Computed values

Formula, Symmetry, Case, observed, Method, Remark, Result
orthorhombic SrN6, No. 70, "(0 1 0) surface, film thickness 11.5 Å", -, LDA, -, calculated band gap 3.45 eV
tetragonal Ti11PbAl4O2, No. 99, intermediate pair configuration, -, r2SCAN+rVV10, doubtful: it includes the strain energy of another functional's geometry, interaction energy of the pair (negative for attraction) 0.019 eV
tetragonal Mg2Zn2Al, No. 127, -, -, N12, without LO-TO splitting, highest zone-center phonon frequency 291 cm⁻¹
tetragonal Zr2NbSi2, No. 127, "neutral Nb on the Zr site, periodic cell with 30 atoms", -, r2SCAN, -, mean outward shift of the defect site's first shell of neighbours -0.033 Å; largest shift of a host atom 0.048 Å
trigonal Cu3Al, No. 156, "(11-20) surface, film thickness 5.3 Å", -, r2SCAN+D4, -, work function 4.26 eV
orthorhombic ScAsTe, No. 62, "(0 1 0) surface, film thickness 7.8 Å", -, LDA, -, ionization potential 4.78 eV
cubic dicalcium stannide, -, "As-on-Sn substitution, substituted fraction x = 1/8", undoped Ca2Sn (Pnma): band gap 0.9 eV (298 K), HSE06, "doubtful: the k-mesh, or the interpolation on it, may be too coarse", calculated widest gap near the Fermi level 0.853 eV; net spin moment of the cell 0.250 μB; largest spin moment on one atom 0.009 μB
MnNb2S6, -, sheet, -, HSE06, doubtful: this k-mesh is coarse for a metal, work function 6.04 eV
NaCl-type indium phosphide, -, "S-on-P substitution, substituted fraction x = 1/16", -, LDA, doubtful: it includes the strain energy of another functional's geometry, substitution energy -1.69 eV
Ti2WAl, P4/mmm, "(110) surface, 4.6 Å film", -, r2SCAN, -, density of states within about 0.2 eV of the Fermi level 1.103 states/eV per atom
trigonal Ba3Zr2TiO9, No. 164, "Gd-on-Ba substitution (site 2 of 2), substituted fraction x = 1/9", -, r2SCAN, doubtful, net spin moment of the cell 6.221 μB; largest spin moment on one atom 6.918 μB
monoclinic lithium orthoantimonate, No. 13, -, -, HSE06, -, mean electron effective mass 0.55 electron masses
Cs2NaCrF6, Fm-3m, "neutral Cs vacancy, 40-atom cell", -, r2SCAN, -, net spin moment of the cell 11 μB; largest spin moment on one atom 2.358 μB
tetragonal SrRhGe2Si, No. 107, "neutral missing Sr atom, periodic cell with 45 atoms", -, r2SCAN+SOC, -, density of states within about 0.4 eV of the Fermi level 0.386 states/eV per atom
HfTi3C2N2, P4/mmm, "neutral C-on-N antisite (next to 6 Ti), 32-atom cell, from the pure elements", -, PET-MAD-S 1.6 (machine-learned potential), -, formation energy 1.61 eV
tetragonal Sr2Pt3PdAl4, No. 115, "neutral missing Sr atom, periodic cell with 30 atoms", -, r2SCAN, -, density of states within about 0.4 eV of the Fermi level 0.437 states/eV per atom
tetragonal ordered Ba2.5Ca0.5Mg2, No. 123, "Al-on-Mg substitution (site 2 of 2), substituted fraction x = 1/16", -, PET-MAD-S 1.6 (machine-learned potential), -, substitution energy -0.17 eV
cubic Ag3NbS4, No. 215, "Zn-on-Ag substitution, substituted fraction x = 1/12", -, WC, doubtful, substitution energy 0.13 eV
hexagonal SrPdTe, No. 187, "(11-20) surface, film thickness 6.9 Å", -, PET-MAD-S 1.6 (machine-learned potential), -, surface energy 0.79 J/m²
Ag3SiTe4, Pmn21, -, -, r2SCAN+SOC, -, density of states within about 0.4 eV of the Fermi level 0.480 states/eV per atom
tetragonal Pt3CuAl2, No. 123, "neutral Cu on the Al site, 24-atom host supercell, chemical potentials taken from the elemental phases", -, r2SCAN+SOC, -, formation energy 1.08 eV
BaNi2Si, P63/mmc, -, -, SevenNet-l3i5 (machine-learned potential), -, shear modulus (Hill average) 26.58 GPa; Young's modulus (Hill average) 71.13 GPa; elastic constant C11 145.6 GPa; elastic constant C12 55.28 GPa; elastic constant C13 39.87 GPa; elastic constant C33 108.2 GPa
BaMnAs2O8, C2/m, -, -, PBEsol, not the ground state, shear modulus (Hill average) 41.54 GPa; Young's modulus (Hill average) 102.3 GPa; largest spin moment on one atom 2.462 μB; Poisson's ratio (Hill average) 0.232; longitudinal speed of sound in a polycrystal 5.025 km/s; transverse speed of sound in a polycrystal 2.970 km/s
Ba7Al4Ge9, Fmm2, "neutral Ge vacancy (site 3 of 5), 40-atom cell, from the pure elements", -, HSE06, doubtful: it includes the strain energy of another functional's geometry, formation energy 1.73 eV
D019 Ti3In, P63/mmc, "(10-10) surface, 15.2 Å film", -, r2SCAN, -, mean distance to the nearest neighbour 2.900 Å; distance between the film's outermost nuclei 13.74 Å; shortest distance between two atoms 2.835 Å
triclinic MgCu3Zn9, No. 2, "neutral missing Cu atom (next to 2 Cu and 8 Zn), periodic cell with 26 atoms", -, r2SCAN, -, mean outward shift of the defect site's first shell of neighbours -0.056 Å; largest shift of a host atom 0.134 Å
tetragonal Cu4Zn5, No. 139, "(1 1 0) surface, film thickness 11.2 Å", -, PBEsol, -, work function 4.54 eV
rock salt gadolinium bismuthide, -, -, -, WC, -, net magnetic moment 3.49 μB per atom
rock salt chromium nitride, No. 225, -, "ordered moment 2.4 μB (for Cr, in the orthorhombic phase below the Néel point, by neutron diffraction)", r2SCAN, not the ground state, density of states within about 0.4 eV of the Fermi level 0.485 states/eV per atom; spin polarisation near the Fermi level 84.80 %; largest spin moment on one atom 2.620 μB
triclinic ordered Hf1.5Zr1.5O, No. 1, -, -, MACE-MPA-0 (machine-learned potential), -, volume 17.8 Å³ per atom
tetragonal La2Pd3RuGe4, No. 115, "neutral missing La atom, periodic cell with 30 atoms", -, r2SCAN, -, mean outward shift of the defect site's first shell of neighbours -0.021 Å; largest shift of a host atom 0.090 Å
cubic Co4InSe8, No. 216, -, -, LDA, -, density of states within about 0.4 eV of the Fermi level 0.685 states/eV per atom